Simulation summary

SCAN run on tetragonal Li2PbGeS4 in I-42m finished: enthalpy of formation = -0.9 eV per atom
PBE+D3 run on Sc2Al in P63/mmc finished: enthalpy of formation = -0.4 eV per atom
revPBE+D3 run on delafossite LaCuO2 in R-3m finished: enthalpy of formation = -2.2 eV per atom
LAK run on CeB4 in P4/mbm finished: enthalpy of formation = -0.6 eV per atom
r²SCANh run on orthorhombic ZnSiN2 in Pna21 finished: enthalpy of formation = -1.0 eV per atom
BEEF-vdW run on cubic LuIr2 in Fd-3m finished: enthalpy of formation = -0.8 eV per atom
MS2 run on half-Heusler TiPtSn in F-43m finished: enthalpy of formation = -0.8 eV per atom
GGA-PBEsol run on D023 ZrAl3 in I4/mmm finished: enthalpy of formation = -0.5 eV per atom; vs experiment: formation enthalpy -206.4 kJ/mol (D023 tetragonal (tI16), 298 K, solution calorimetry in liquid Al)
vdW-DF-cx run on orthorhombic Zn2PN3 in Cmc21 finished: enthalpy of formation = -0.5 eV per atom
HSEsol run on kesterite Cu2ZnGeS4 finished: enthalpy of formation = -0.6 eV per atom
rVV10 run on trigonal LiNbO3 finished: enthalpy of formation = -2.8 eV per atom; vs experiment: formation enthalpy -1342 kJ/mol (rhombohedral, powder, 298 K, oxide melt solution calorimetry with thermochemical cycle)
PBE+U run on monoclinic Li2MoO3(TeO3) in P21/c finished: enthalpy of formation = -1.9 eV per atom
rVV10 run on chalcopyrite AgInTe2 finished: enthalpy of formation = -0.2 eV per atom; vs experiment: formation enthalpy -123 kJ/mol
rVV10 run on cubic BaB6 in Pm-3m finished: enthalpy of formation = -0.5 eV per atom; vs experiment: formation enthalpy -79.6 kcal/mol (298 K)
PBE+D3 run on 1T-NiTe2 in P-3m1 (remark: D3 may have made this false) finished: enthalpy of formation = -0.3 eV per atom; vs experiment: formation enthalpy -21 kcal/mol (298 K)
PBE0 run on monoclinic K3Ta2AsS11 in Cc finished: enthalpy of formation = -0.9 eV per atom
revPBE+D3 run on triclinic Na2Be4(B2O5)(BO3)2 in P1 finished: enthalpy of formation = -2.4 eV per atom
LDA run on B11 TiAu in P4/nmm finished: enthalpy of formation = -0.5 eV per atom
LDA run on monoclinic BaCuB2O5 in C2 finished: enthalpy of formation = -2.4 eV per atom
GGA-PBEsol run on Heusler Rh2MnSn in Fm-3m finished: enthalpy of formation = -0.4 eV per atom
HSE06+D3 run on monoclinic K3Nb2AsSe11 in Cc finished: enthalpy of formation = -0.8 eV per atom
HSE06+D3 run on NaCl-type LaP finished: enthalpy of formation = -1.8 eV per atom; vs experiment: formation enthalpy -72.2 kcal/mol, or -1.57 eV/atom (NaCl type)
HSEsol run on cementite (Fe3C) in Pnma finished: enthalpy of formation = 0.2 eV per atom; vs experiment: formation enthalpy 25.1 kJ/mol (298 K)
MS2 run on 211 MAX phase Nb2AlC finished: enthalpy of formation = -0.6 eV per atom
MACE-MPA-0 (a learned potential that was trained on PBE), at its own relaxed structure and not DFT's run on Zr2Co in I4/mcm finished: enthalpy of formation = -0.3 eV per atom; vs experiment: formation enthalpy -79.3 kJ/mol (by direct synthesis calorimetry)
GGA-PBEsol run on rock-salt YbAs finished: enthalpy of formation = -1.2 eV per atom; vs experiment: formation enthalpy -61.8 kcal/mol (NaCl structure)
vdW-DF3-opt2 run on CdCl2-type NiI2 finished: enthalpy of formation = -0.1 eV per atom; vs experiment: formation enthalpy -22.4 kcal/mol (298 K)
r²SCAN run on HgIn2S4 in Fd-3m finished: enthalpy of formation = -0.6 eV per atom
AM05 run on 1T-CrTe2 in P-3m1 finished: enthalpy of formation = -0.1 eV per atom
r²SCAN+D3 run on tetragonal Cs2Hg6S7 in P42nm finished: enthalpy of formation = -0.5 eV per atom
GGA-PBEsol run on monoclinic Pb7Bi4Se13 in C2/m finished: enthalpy of formation = -0.5 eV per atom
HSE run on 1:2 ordered perovskite Ba3MgTa2O9 finished: enthalpy of formation = -3.1 eV per atom